{"formula": "HFeO2", "sg": "P1, triclinic", "case": "Zn at the Fe position (ZnFe) (site 2 of 2), on 1 of 16 sublattice sites", "xc": "HSE06 hybrid DFT", "remark": "doubtful: the run may have ended in a false, metastable or unconverged electronic or spin state", "computed widest band gap in the vicinity of the Fermi level [eV]": 1.362, "computed E_LUMO − E_HOMO [eV]": 1.362, "total magnetization of the cell [μB]": 2}
{"formula": "Li4NpO5", "sg": "I4/m, tetragonal", "case": "neutral O vacancy (VO) (next to 5 Li and 1 Np), supercell size: 30 atoms", "xc": "r2SCAN meta-GGA", "remark": "doubtful", "computed widest band gap in the vicinity of the Fermi level [eV]": 0.778}
{"formula": "RbTlS", "sg": "R3m, rhombohedral", "case": "neutral H interstitial (H_i), supercell size: 36 atoms", "xc": "DD-r2SCANH", "computed widest band gap in the vicinity of the Fermi level [eV]": 1.649, "total magnetization of the cell [μB]": 1, "max. atomic spin moment ms [μB]": 0.119}
{"formula": "In3Ga5P7As", "sg": "Pmm2", "xc": "DFT-LDA", "computed widest band gap in the vicinity of the Fermi level [eV]": 0.681, "computed E_LUMO − E_HOMO [eV]": 0.681}
{"formula": "GaAl7As8", "sg": "Amm2", "case": "Si substituting for Al (site 4 of 4), 1 in 21", "xc": "HSE06 hybrid DFT", "computed widest band gap in the vicinity of the Fermi level [eV]": 1.990, "computed E_LUMO − E_HOMO [eV]": 0.000}
{"formula": "CdMn2Br6", "case": "freestanding sheet", "xc": "HSE06 hybrid DFT", "computed widest band gap in the vicinity of the Fermi level [eV]": 4.204, "computed E_LUMO − E_HOMO [eV]": 4.204, "max. atomic spin moment ms [μB]": 4.572}
{"formula": "FrHO", "sg": "Cmc21, orthorhombic", "case": "S at the O position (SO), 25% S doping", "xc": "HSE06 hybrid DFT", "computed widest band gap in the vicinity of the Fermi level [eV]": 2.457, "computed E_LUMO − E_HOMO [eV]": 2.457}
{"formula": "SrPdF4", "sg": "I4/mcm, tetragonal", "xc": "HSE06 hybrid DFT", "remark": "doubtful", "computed widest band gap in the vicinity of the Fermi level [eV]": 3.654}
{"formula": "LiNbO3-type magnesium titanate", "sg": "R3c, rhombohedral", "case": "Mn at the Ti position (MnTi), on 1 of 8 sublattice sites", "experiment": "undoped MgTiO3 (geikielite, R-3): band gap = 3.7 eV", "xc": "HISS", "computed widest band gap in the vicinity of the Fermi level [eV]": 4.614, "computed E_LUMO − E_HOMO [eV]": 4.614, "total magnetization of the cell [μB]": 3, "max. atomic spin moment ms [μB]": 2.743}
{"formula": "In3AlPAs3", "sg": "Pmm2, orthorhombic", "case": "Ga at the Al position (GaAl), on 1 of 4 sublattice sites", "xc": "HSE12", "computed widest band gap in the vicinity of the Fermi level [eV]": 1.197, "computed E_LUMO − E_HOMO [eV]": 1.197}
{"formula": "Cd7S5Se2", "sg": "I-4m2", "xc": "r2SCAN0+SOC", "computed widest band gap in the vicinity of the Fermi level [eV]": 2.659, "computed E_LUMO − E_HOMO [eV]": 2.659}
{"formula": "zinc-blende GaSb", "sg": "F-43m", "experiment": "band gap = 0.7 eV (ZnS type, 298 K)", "xc": "PBE0", "computed widest band gap in the vicinity of the Fermi level [eV]": 1.497, "computed E_LUMO − E_HOMO [eV]": 1.497}
{"formula": "alpha-germanium selenide", "sg": "Pnma, orthorhombic", "experiment": "band gap = 1.13 eV (single crystal, room-temperature absorption)", "xc": "DFT-LDA", "computed widest band gap in the vicinity of the Fermi level [eV]": 0.758, "computed E_LUMO − E_HOMO [eV]": 0.758}
{"formula": "cubic calcium metasilicate perovskite", "xc": "HISS+SOC", "computed widest band gap in the vicinity of the Fermi level [eV]": 7.315, "computed E_LUMO − E_HOMO [eV]": 7.315}
{"formula": "Ba2SrS3", "sg": "P-3m1, trigonal", "case": "La at the Ba position (LaBa), on 1 of 18 sublattice sites", "xc": "vdW-DF2", "computed widest band gap in the vicinity of the Fermi level [eV]": 2.236, "computed E_LUMO − E_HOMO [eV]": 0.000}
{"formula": "rhombohedral double perovskite Ba2BiTaO6", "case": "Lu at the Ta position (LuTa), on 1 of 4 sublattice sites", "experiment": "Ba2BiTaO6 (R-3): band gap = 3.2 eV (film, 40 nm, optical absorption)", "xc": "HSE03", "computed widest band gap in the vicinity of the Fermi level [eV]": 2.571, "computed E_LUMO − E_HOMO [eV]": 0.000}